* CuSbTe in Pmn21, No. 31: the Boltzmann equation for a metal (on r2SCAN's electron-phonon coupling, with PBEsol's spin-orbit correction) mean free path of electrons at 300 K in r2SCAN, with any correction for spin-orbit coupling 6.0 nm, phonon-limited resistivity at 300 K in r2SCAN, with any correction for spin-orbit coupling 37.63 μΩ cm, resistivity at 300 K of a square wire 8 nm wide in r2SCAN, with any correction for spin-orbit coupling 49.5 μΩ cm, Drude lifetime of the electrons at 300 K in r2SCAN, with any correction for spin-orbit coupling 8.4 fs, ratio of the highest to the lowest resistivity by direction 1.43, phonon-limited resistivity at 300 K along the best direction 33.80 μΩ cm
* Ni5Rh4 in I4/mmm, No. 139, (100) face: DFT-LDA surface energy 2.82 J/m²
* Cd4ZnO5 in R-3m: HSE06 hybrid DFT calculated least direct gap 1.22 eV, calculated band gap with spin-orbit coupling 1.09 eV, density 8.01 g/cm³, energy above competing phases 55 meV/atom [measured: Cd0.8Zn0.2O (alloy, Fm-3m): optical gap 2.52 eV (film, Optical gap)]
* Ga2Al2SnSb2Se in Fmm2: r2SCAN+rVV10 net moment 0.00 μB per atom
* BiSb3Te6 in R3m, No. 160, temperature: 300, bands: hse06, doping: 19: Boltzmann transport in two models of scattering (r2SCAN's bands fitted to HSE06's, with spin-orbit coupling) two-signed Seebeck coefficient at 300 K 0.0 μV/K
* Ru2Si in Pnma, No. 62, (210) face: DFT-LDA surface energy 2.57 J/m²
* LaPoF in P63/mmc: r2SCAN meta-GGA volume 25.5 Å³ per atom
* HoBr2F in Cmcm, No. 63: BSE on r2SCAN linear dichroism of the F K edge 2.03 Mb, depth of the F K edge's first peak under the conduction band by the Bethe-Salpeter equation 1.0 eV